{"compound": "ε-Ti₂N", "observed": "volume = 12.37 Å³/atom (diffraction)", "method": "PBE", "volume [Å³ per atom]": 12.4}
{"compound": "orthorhombic Al₃PN₂", "space_group": "Cmc2₁, orthorhombic", "system": "(110) surface plane, 10.1 Å thin film", "method": "HSE06", "electron affinity χ [eV]": 3.04}
{"compound": "rhombohedral chromium fluoride (CrF₃)", "space_group": "R3̄c, rhombohedral", "system": "(101̄0) surface plane, 7.1 Å thin film", "method": "HSE06", "net spin moment [Bohr magnetons per atom]": 0.75}
{"compound": "monoclinic gallium aluminum arsenide (Ga₂AlAs₃)", "space_group": "Cm, monoclinic", "system": "neutral arsenic vacancy (VAs) (next to 1 Al and 3 Ga), calculated in a cell of 30 atoms", "method": "PBE", "mean radial displacement of the defect's first coordination shell (positive outward) [angstrom]": -0.191, "largest atomic shift in the host crystal [angstrom]": 0.586}
{"compound": "TiTa2N3", "space_group": "I4/mmm", "system": "neutral N vacancy (next to 5 Ta and 1 Ti), 30-atom cell", "method": "PBEsol", "mean radial displacement of the defect's first coordination shell (positive outward) [angstrom]": -0.121, "largest atomic shift in the host crystal [angstrom]": 0.174}
{"compound": "Li3Bi", "space_group": "P63/mmc", "observed": "Li3Bi (Fm-3m): band gap = 0.7 eV (thermal gap)", "method": "HSE06@PBE", "calculated widest band gap in the vicinity of the Fermi level [eV]": 0.844, "calculated E_LUMO − E_HOMO [eV]": 0.844}
{"compound": "zinc-blende BP", "system": "(110) surface plane, 9.6 Å thin film", "observed": "BP (F-43m): smallest direct gap = 4.25 eV (film, photo- and electroreflectance)", "method": "HSE06", "calculated E_g^dir [eV]": 2.377}
{"compound": "YSc2Al3N6", "space_group": "C2/m", "system": "neutral Y-on-Sc antisite, 36-atom cell, from the pure elements", "method": "SevenNet-0 (machine-learned potential)", "defect formation energy [eV]": 1.08}
{"compound": "2H graphite (C)", "system": "neutral interstitial lithium (Liᵢ), calculated in a cell of 48 atoms", "method": "rVV10", "calculated E_LUMO − E_HOMO [eV]": 0.000}
{"compound": "B20 RhSn", "observed": "a = 5.133 Å (FeSi type (B20))", "method": "LDA", "a-axis length [angstrom]": 5.094, "ρ_calc [g/cc]": 11.13, "average nearest-neighbor distance ⟨d_NN⟩ [angstrom]": 2.667, "min. internuclear distance [angstrom]": 2.667}
{"compound": "Ti2CN", "space_group": "P4/mmm", "method": "PBE", "volume [Å³ per atom]": 9.8}
{"compound": "BC8 Si", "system": "(110) surface plane, 4.7 Å film with H-terminated surfaces", "method": "rSCAN", "ionisation energy [eV]": 5.28}